DFT results

## F4FeSn (space group Cmmm)
SevenNet-0 (machine-learned potential) results
remark: without LO-TO splitting
highest phonon wavenumber at q = 0 (without LO–TO splitting): 400 cm-1

## NaCl-type TeY
DFT-r2SCAN results
lattice constant a: 6.164 Å
volumetric mass density: 6.139 g/cm³
⟨dNN⟩: 3.082 Å
measured: a = 6.095 Å (NaCl type)

## Mn2RuNbO6 (space group R3)
r²SCAN+rVV10 results
remark: not the ground state; doubtful: it includes the strain energy of another functional's geometry
E_f: -2.0 eV per atom

## AlN
mBJ results
calculated band gap: 5.3 eV
measured: band gap = 6.1 eV (direct)

## Cr6GaPb (space group Pm-3)
PET-OMat-S (machine-learned potential) results
longitudinal wave velocity of the polycrystalline aggregate: 5.206 km s⁻¹
isotropic aggregate VS: 2.702 km s⁻¹
θD^el: 379.7 K

## Al2Bi2Ni2O9 (space group Pbam)
DFT-r2SCAN results
magnetization M: 0.1 Bohr magnetons per atom

## S3SeW2 (space group P-3m1), P-3m1 configuration, 20% heteroatomic pairs
r²SCAN+D3(BJ) results
lattice constant a: 3.200 Å
length of lattice vector c: 25.14 Å
volumetric mass density: 8.088 g/cm³
⟨dNN⟩: 2.427 Å

## SSe6TeZr4 (space group P3m1), (0001)-plane biaxial strain: -0.5%
GFN1-xTB (tight binding) results
remark: doubtful: it relaxed to a cell whose proportions differ from the given one's by over 8%
calculated minimum direct band gap: 0.028 eV

## GeSi (space group Imm2)
rSCAN results
cell volume per atom: 21 Å³/atom

## alpha′-CoFe
r²SCAN+rVV10 results
bulk modulus: 203 GPa
measured: bulk modulus = 188 GPa (300 K)

## trigonal Te (space group P3121), -2.25% uniaxial strain along [11-20], other dimensions held
PET-OMAD-S (machine-learned potential) results
E_strained − E_unstrained: 2.347 meV atom⁻¹
uniaxial normal stress (compression negative): -1.013 GPa

## PbPt5Sb (space group P4/mmm)
vdW-DF-cx results
calculated band gap: 0.0 eV

## AsCo3PV3 (space group C2)
DFT-PBE results
E_f: -0.4 eV per atom

## OsPTi (space group P-62m), -3% biaxial strain parallel to (10-10), zero out-of-plane strain
vdW-DF2 results
E_strained − E_unstrained: 40.73 meV atom⁻¹
mean in-plane normal stress in the tension-positive convention: -15.77 GPa

## HgPbRu4 (space group P-6m2)
WC results
remark: doubtful
magnetization M: 0.3 Bohr magnetons per atom

## NiAs-type MnTe
DFT-PBE results
remark: not the ground state
mean density of states in a window of roughly ±0.2 eV centred on EF: 0.661 states/eV per atom
average vF: 3.884 10⁵ m/s
near-EF spin polarization: -1.06 %
highest spin moment of any atom: 3.807 Bohr magnetons
measured: ordered moment = 4.35 μB (single crystal, for Mn, single-crystal neutron diffraction at 90 K)

## Fe6Ga4Li (space group R-3m), (0001)-plane biaxial strain: -3%
DFT-PBE results
mean density of states in a window of roughly ±0.4 eV centred on EF: 0.519 states/eV per atom
near-EF spin polarization: -31.28 %
highest spin moment of any atom: 2.043 Bohr magnetons

## BiLaO6RuSc (space group R3)
r²SCAN+rVV10 results
mean density of states in a window of roughly ±0.2 eV centred on EF: 0.387 states/eV per atom
near-EF spin polarization: -100 %
highest spin moment of any atom: 0.804 Bohr magnetons

## LiInSn (space group P63/mmc)
PBE+rVV10L results
remark: doubtful
mean density of states in a window of roughly ±0.2 eV centred on EF: 0.329 states/eV per atom

## simple cubic As
PBE+D3(BJ) results
remark: doubtful
mean density of states in a window of roughly ±0.2 eV centred on EF: 0.422 states/eV per atom

## CuO4Pr2 (space group I4/mmm), uniaxial strain ε = -3% along [100]
CHGNet 0.3.0 (machine-learned potential) results
cell volume per atom: 14 Å³/atom
measured: unstrained CuO4Pr2 (I4/mmm): volume = 13.69 Å³/atom (diffraction)

## Al2N3Sc (space group P3m1), +2% biaxial strain parallel to (0001), zero out-of-plane strain
AM05 results
E_strained − E_unstrained: 11.91 meV atom⁻¹
mean in-plane normal stress in the tension-positive convention: 7.651 GPa

## AlInN10Sc8 (space group R-3m), pressure: 12 GPa
DFT-PBE results
lattice constant a: 3.135 Å
length of lattice vector c: 76.09 Å
volumetric mass density: 4.934 g/cm³
⟨dNN⟩: 2.200 Å
shortest Sc nearest-neighbour distance: 2.192 Å
first-shell Sc bond distance (max.): 2.222 Å

## SnSi3O8 (space group C2/m)
WC results
harmonic average of the effective mass of holes over crystal directions: 1.345 m_0